Computed values

With PET-OMAD-S (machine-learned potential), we obtain for Ag2HgPbSe2Te2 [Fmm2] (remark: without LO-TO splitting) a highest zone-center phonon frequency of 165 cm-1.

With HSE06 hybrid DFT, we obtain for BaPdCdGa [R3m] (+2% strain along [0001], no Poisson relaxation) (remark: without LO-TO splitting) a highest zone-center phonon frequency of 158 cm-1.

Calculations on ordered SbSeI0.75Cl0.25 [Cm] with r2SCAN+D3(BJ) (remark: without LO-TO splitting) yield a highest zone-center phonon frequency of 213 cm-1.

With GGA-PBEsol, we obtain for ordered Mg0.25Hg0.75Te [P-4m2] (remark: without LO-TO splitting) a highest zone-center phonon frequency of 256 cm-1.

Calculations on ZrRuIrSi2 [I-4m2] with HSE06 hybrid DFT (remark: without LO-TO splitting) yield a highest zone-center phonon frequency of 540 cm-1.

With r2SCAN meta-GGA, we obtain for Hf3TaO [Pm-3m] (+4.5% strain along [110], no Poisson relaxation) (remark: without LO-TO splitting) a highest zone-center phonon frequency of 465 cm-1.

Calculations on CdPbF6 [R-3] with r2SCAN meta-GGA (remark: without LO-TO splitting) yield a highest zone-center phonon frequency of 541 cm-1.

Calculations on Fr2AgBiBr2Cl4 [I4/mmm] with r2SCAN+D4 (remark: without LO-TO splitting) yield a highest zone-center phonon frequency of 254 cm-1.

With GGA-PBEsol, we obtain for CsLiSnBr4Cl2 [C2] ((001) in-plane biaxial strain of -1%) (remark: without LO-TO splitting) a highest zone-center phonon frequency of 295 cm-1.

Calculations on scheelite-type BaWO4 [I41/a] (+3% biaxial strain in the (001) plane) with GGA-PBEsol (remark: without LO-TO splitting) yield a highest zone-center phonon frequency of 911 cm-1. In experiments on unstrained BaWO4 (scheelite, I41/a), the highest zone-centre phonon is 926 cm⁻¹ (single crystal, 300 K, Raman scattering).

With r2SCAN meta-GGA, we obtain for Sr2NbO4 [I4/mmm] (at 10 GPa) (remark: without LO-TO splitting) a highest zone-center phonon frequency of 718 cm-1.

Calculations on Li2HgSiSe2Te2 [Fmm2] with GGA-PBEsol (remark: without LO-TO splitting) yield a highest zone-center phonon frequency of 401 cm-1.

With SevenNet-l3i5 (machine-learned potential), we obtain for LiAlSnS4 [I-4] (remark: without LO-TO splitting) a highest zone-center phonon frequency of 426 cm-1.

Calculations on Si3GeSn2 [I-4m2] (+1% biaxial strain in the (001) plane) with r2SCAN meta-GGA (remark: without LO-TO splitting) yield a highest zone-center phonon frequency of 368 cm-1.

With r2SCAN meta-GGA, we obtain for Pb4HgSe3Te2 [R3m] (remark: without LO-TO splitting) a highest zone-center phonon frequency of 139 cm-1.

With LDA+SOC, we obtain for ordered Na0.5Li0.5TaS2 [P-3m1] (ε_biax = -1.5% in the (0001) plane, all other strains zero) (remark: without LO-TO splitting) a highest zone-center phonon frequency of 454 cm-1.